KHC4O4F2 (Pbcm): theory against experiment

### Volume
| source | value | notes |
|---|---|---|
| measured | 12.01 Å³/atom | 120 K, diffraction |
| r²SCAN+rVV10 | 11.66 Å³/atom | calculated |